Computed values

1. La2Br3Cl3 [P-6], 3 + 3 superlattice: r2SCAN meta-GGA formation energy -2.61 eV per atom
2. Cd2SiGeN4 [P3m1], 1 + 1 superlattice: DFT (PBEsol) formation energy 0.01 eV per atom
3. Ti₄P₂IBr [P6̄m2], (1,1) superlattice: DFT (PBE) formation energy -0.75 eV per atom
4. BaSrPt₂As₂ [P6̄m2], (2,2) superlattice: PET-OMAD-S (machine-learned potential) formation energy -0.96 eV per atom
5. TiPdPtNiSi₄ [Pm], (1,1) superlattice: rSCAN (remark: doubtful: it includes the strain energy of another functional's geometry) formation energy -0.47 eV per atom
6. VWFe₄Al₂ [P4/mmm], (1,1) superlattice: r2SCAN meta-GGA (remark: doubtful: it includes the strain energy of another functional's geometry) formation energy -0.14 eV per atom
7. Ti₄CN [I4̄m2]: MACE-MPA-0 (machine-learned potential) formation energy -0.99 eV per atom
8. ordered Cd₀.₅Zn₀.₅O [P4̄m2]: BLYP (remark: doubtful: it includes the strain energy of another functional's geometry) formation energy -1.27 eV per atom
9. TaSnS₂ [P6₃/mmc]: RPBE (remark: doubtful: it includes the strain energy of another functional's geometry) formation energy -0.73 eV per atom
10. Li3PS4 [I-42m]: PET-OMAD-S (machine-learned potential) formation energy -0.95 eV per atom
11. ordered GaP₀.₅Sb₀.₅ [P4̄m2]: DFT (PBE) formation energy -0.22 eV per atom
12. BaSrMn₂O₆ [P6̄m2], (1,1) superlattice: DFT-LDA (remark: doubtful: it includes the strain energy of another functional's geometry) formation energy -2.67 eV per atom
13. CoNiGeSi [Pmn2₁], (2,2) superlattice: PET-OMat-S (machine-learned potential) formation energy -0.37 eV per atom
14. A15 Nb₃In: DFT-LDA (remark: doubtful: it includes the strain energy of another functional's geometry) formation energy -0.01 eV per atom
15. CoNiGe4 [R-3m]: DFT-LDA (remark: doubtful: it includes the strain energy of another functional's geometry) formation energy -0.26 eV per atom
16. TiSiGe₂ [P4̄m2]: DFT-LDA (remark: doubtful: it includes the strain energy of another functional's geometry) formation energy 0.40 eV per atom
17. TiSnS₂Te₂ [P3m1]: DFT-LDA (remark: doubtful: it includes the strain energy of another functional's geometry) formation energy -0.72 eV per atom
18. RuRhCoNi [Pc], (2,2) superlattice: DFT (PBEsol) formation energy 0.10 eV per atom
19. Mg₄S₂TeSe [R3m], (2,2) superlattice: PBEsol+D3 (remark: doubtful: it includes the strain energy of another functional's geometry) formation energy -1.22 eV per atom
20. C11b tungsten silicide: PET-OMAD-S (machine-learned potential) formation energy -0.44 eV per atom [experimental value: formation enthalpy -94.1 kJ/mol (298 K)]
21. WSiGe [Cmme], 2 + 2 superlattice: r²SCAN+D3(BJ) formation energy -0.13 eV per atom
22. CaAlIn [Imma], (1,1) superlattice: WC (remark: doubtful: it includes the strain energy of another functional's geometry) formation energy -0.36 eV per atom
23. Y₄AlInN₆ [Pmmn], (2,2) superlattice: DFT-LDA (remark: doubtful: it includes the strain energy of another functional's geometry) formation energy -1.55 eV per atom
24. PdAuSn₄Bi₄ [P222₁], (2,2) superlattice: r2SCAN meta-GGA formation energy -0.01 eV per atom
25. NaAgTe [P4/nmm]: SevenNet-0 (machine-learned potential) formation energy -0.57 eV per atom
26. LaCoNiGe₂ [P4/nmm], (1,1) superlattice: PET-OMat-S (machine-learned potential) formation energy -0.64 eV per atom
27. ZnHgS2 [P3m1]: PET-OMat-S (machine-learned potential) formation energy -0.43 eV per atom
28. tin monophosphide [P3̄m1]: DFT (PBE) formation energy -0.01 eV per atom
29. Fe₂Sb₂PS [Pm]: DFT (PBEsol) formation energy -0.35 eV per atom
30. Ga₂Al₂Se₃S₃ [P1], (1,1) superlattice: PET-OMat-S (machine-learned potential) formation energy -0.78 eV per atom
31. cubic Laves phase MgZn₂: DFT (PBEsol) (remark: doubtful: it includes the strain energy of another functional's geometry) formation energy -0.13 eV per atom [experimental value: MgZn2 (ε): formation enthalpy -32.7 kJ/mol]
32. Cu₂NiSn [Cmcm]: SevenNet-0 (machine-learned potential) formation energy -0.08 eV per atom [experimental value: Cu2NiSn (alloy, Fm-3m): formation enthalpy -56.39 kJ/mol (298 K, tin solution drop calorimetry)]